Calculated properties

hexagonal rubidium cadmium tribromide (P63/mmc, No. 194); rSCAN; energy relative to the Pm-3m structure -18.76 meV/atom
antifluorite dilithium oxide, +1% biaxial strain in the (111) plane; HSE06@PBE; computed smallest direct gap 7.049 eV
aluminium nitride; DFT (PBE); shear modulus (Hill average) 119.0 GPa; Young's modulus (Hill average) 296.6 GPa; energy relative to the rocksalt structure -163.9 meV/atom; Poisson's ratio (Hill average) 0.246; Vickers hardness (empirical estimate) 17.97 GPa; vs experimental value: shear modulus 127 GPa (typical polycrystalline ceramic, density 3.23 g/cm3), Young's modulus 340 GPa, Poisson's ratio 0.24 (ceramic, substrate material), Vickers hardness 12 GPa (ceramic, hot-pressed)
rhombohedral In2Al2P3As (R3m, No. 160); hybrid DFT (HSE06); computed smallest direct gap 1.679 eV
rhombohedral ordered Ge0.5Sn0.5N (R-3m, No. 166); DFT (PBE); energy of formation 0.63 eV/atom
monoclinic CaMn2O4 (C2/c, No. 15); DFT (PBE); volume 11.8 Å³/atom; vs experimental value: CaMn2O4 (Pbcm): volume 10.82 Å³/atom (20 K, diffraction)
CoRu2Si6 (Immm), on the lattice of CoNi2Si6; DFT (PBE); density of states within about 0.2 eV of the Fermi level 0.323 states/eV per atom
hexagonal NaTlO (P63mc, No. 186), +1% biaxial strain in the (0001) plane, other dimensions held; DFT (r2SCAN); hole mass (harmonic mean over directions) 1.756 m_e; energy relative to the unstrained cell 1.048 meV/atom; mean in-plane stress, positive in tension 0.853 GPa
rhombohedral InAlO3 (R3m, No. 160), -2% biaxial strain in the (11-20) plane; r2SCAN+rVV10; volume 10.6 Å³/atom
tetragonal CaSn2ZnO4 (I4mm, No. 107); PBE+D3(BJ); computed band gap 1.59 eV
monoclinic InCuO (C2/c, No. 15), at 5 GPa; DFT (r2SCAN); volume 16.5 Å³/atom
In2Ni2Ga2O9 (Pbam); DFT (r2SCAN); net moment 0.13 μB/atom
cubic MnGa4 (Im-3m, No. 229), +3.6% biaxial strain in the (001) plane; DFT (PBEsol); density of states within about 0.4 eV of the Fermi level 0.375 states/eV per atom; largest spin moment on one atom 1.204 μB; mean in-plane stress, positive in tension 6.392 GPa; vs experimental value: unstrained MnGa4 (cubic PtHg4 type, Im-3m): ordered moment 0.8 μB (for Mn, 1.5 K, neutron powder diffraction)
Ti2S3Te (P3m1); DFT-LDA (remark: doubtful); density of states within about 0.4 eV of the Fermi level 0.661 states/eV per atom
tetragonal TaGa (P4/mmm, No. 123); optB88-vdW; energy of formation -0.05 eV/atom
monoclinic ordered Ge1.5Si1.5N4 (C2, No. 5), -3% biaxial strain in the (100) plane; DFT (PBEsol); lattice constant a 9.392 Å; lattice constant b 6.439 Å; lattice constant c 6.379 Å; density 4.839 g/cm³; mean distance to the nearest neighbour 1.750 Å; shortest distance from Si to its first shell of neighbours 1.719 Å